According to HSE06, the (10-11) facet of 4H-germanium (4.2-Å-thick slab passivated with hydrogen) has a computed E_gap of 2.58 eV.
When bulk Sr2FeNbO6 (cubic double perovskite, Fm-3m) is measured, the band gap is 2.06 eV. At the r²SCAN level, the (0 1 0) facet of strontium iron niobate in P21/c (thickness t = 11.1 Å) (remark: not the ground state) shows a computed E_gap of 1.06 eV.
According to rVV10, FeCuO in P4/nmm (remark: not the ground state) has a computed E_gap of 0.00 eV.
At the HISS level, the (0 0 1) facet of FeAlGe in P4/nmm (thickness t = 21.9 Å) shows a computed E_gap of 0.00 eV.
According to HSE06, Zn4Hg4SeSTe6 in Cm has a computed E_gap of 0.27 eV.
At the HSE06 level, ordered AlP0.25As0.75 in P3m1 shows a computed E_gap of 2.34 eV.
At the r²SCAN level, the (0 1 0) facet of Ba2GeO2Te2 in P21/m (thickness t = 12.8 Å) shows a computed E_gap of 1.64 eV.
According to HSE06, Sc6MgZnO2 in Fm-3m has a computed E_gap of 0.00 eV.
At the r²SCAN level, MgCo2As2 in Fmmm shows a computed E_gap of 0.00 eV.
At the DD-RSH-CAM level, GaGeSe in C2/m shows a computed E_gap of 1.25 eV.
According to HSE06, a (100) thin film of CaCuAl (roughly 14 angstroms thick, using the ordered phase's crystallographic axes, outermost copper atoms replaced by silver) has a computed E_gap of 0.00 eV.
According to revTPSS, VFe2S4 in Pm has a computed E_gap of 0.00 eV.
According to HSE06, Ca2Ag3AuGe2S4Se4 in P2 has a computed E_gap of 1.60 eV.
According to HISS+SOC, Al5Ga3P4As4 in P1 has a computed E_gap of 0.00 eV.
According to PBEsol, the (11-20) facet of K2AgAuTe2 in P-6m2 (thickness t = 4.7 Å) has a computed E_gap of 1.77 eV.
At the PBEsol+DMFT level, the (0 1 0) facet of ferrous pyrophosphate in C2/m (thickness t = 4.0 Å) shows a computed E_gap of 3.69 eV.
According to HSE06, the (11-20) surface of Ti3WRu4 in R-3m (10.8 Å film) has a computed E_gap of 0.00 eV.
According to r²SCAN, Pd4Ag3 in Immm has a computed E_gap of 0.00 eV.
According to HSE12s, the (110) surface of W5Mo3 in P4/mmm (11.1 Å film) has a computed E_gap of 0.00 eV.
At the HISS level, the (1 0 0) facet of Ba2HgSbBi in Cmc21 (thickness t = 4.9 Å) shows a computed E_gap of 1.48 eV.
When Po (R-3m) is measured, the band gap is 0 eV (β, simple rhombohedral, metallic, no gap). According to HSE06, rhombohedral polonium has a computed E_gap of 0.00 eV.
According to HSE06, YCoGe2 in Cmcm has a computed E_gap of 0.00 eV.
At the r²SCAN level, the (1 1 0) facet of Pt5Ag in P4/mmm (thickness t = 5.9 Å) shows a computed E_gap of 0.00 eV.
At the HSE06 level, the (1 0 1) facet of PtCuGa4 in P4/mmm (thickness t = 6.7 Å) shows a computed E_gap of 0.00 eV.
As measured, Cd5ZnO6 (alloy, Fm-3m) has an optical gap of 2.88 eV (film, optical absorption). According to HSE06, Cd5ZnO6 in C2/m has a computed E_gap of 1.02 eV.
At the r²SCAN level, AgCuAl3 in I4mm shows a computed E_gap of 0.00 eV.
According to r²SCAN, a (110) film of Sc5NiAg4 (about 9 Å thick (on the ordered crystal's own axes), with Cd for the outermost Ag) has a computed E_gap of 0.00 eV.
At the HISS level, the (0 1 0) facet of CdHg2Te3 in Cc (thickness t = 13.8 Å) shows a computed E_gap of 1.41 eV.
Measurements on bulk La2Sb (I4/mmm) find a band gap of 0 eV (a metal, no gap). According to HSE03, the (1 0 1) facet of La2Sb in P4/nmm (thickness t = 16.4 Å) has a computed E_gap of 0.00 eV.
According to GAM, BaSr2Te3 in C2/c has a computed E_gap of 1.85 eV.
According to r²SCAN+D3(BJ), a 2D slab of TiSTe in R-3m (layer count 1) has a computed E_gap of 0.00 eV.
At the r²SCAN+D3(BJ) level, the (0 1 0) facet of Sr2SnO2S2 in C2/m (thickness t = 3.8 Å) shows a computed E_gap of 3.50 eV.